We ran r²SCAN+D3(BJ)+SOC on tetragonal PdAu$_4$Ag$_3$ [I4/mmm, no. 139] (+2.4% isotropic strain within the (001) plane) and found that its V/N is 17 Å3/atom.
When Sn4C3O [R-3m] is calculated with DFT-r2SCAN, the V/N is 14 Å3/atom.
We ran DFT-r2SCAN on Ti7Pb [I4/mmm] and found that its V/N is 18 Å3/atom.
When hexagonal Pt$_3$In$_2$ [P6$_3$/mmc, no. 194] (under uniaxial strain of -3% in the [1-100] direction) is calculated with PET-OMat-S (machine-learned potential), the V/N is 19 Å3/atom.
When tetragonal MnCu$_5$Sb [P4/mmm, no. 123] is calculated with DFT (LDA), the V/N is 14 Å3/atom.
When tetragonal PrMo$_2$Si$_2$C [P4/mmm, no. 123] (-0.75% isotropic strain within the (001) plane) is calculated with MACE-MPA-0 (machine-learned potential), the V/N is 16 Å3/atom. When unstrained PrMo2Si2C (P4/mmm) is measured, the volume is 16.01 Å³/atom (295 K, diffraction).
When cubic KNiCl$_3$ [Pm-3m, no. 221] is calculated with SCAN+rVV10 (remark: not the ground state; doubtful), the V/N is 21 Å3/atom. Measurements on KNiCl3 (P63cm) find a volume of 23.80 Å³/atom (diffraction).
We ran GFN1-xTB (tight binding) on hexagonal NbSe$_2$ [P6$_3$/mmc, no. 194] (under uniaxial strain of +3% in the [1-100] direction) and found that its V/N is 18 Å3/atom. Experimentally, unstrained NbSe2 (P-6m2) has a volume of 21.56 Å³/atom (diffraction).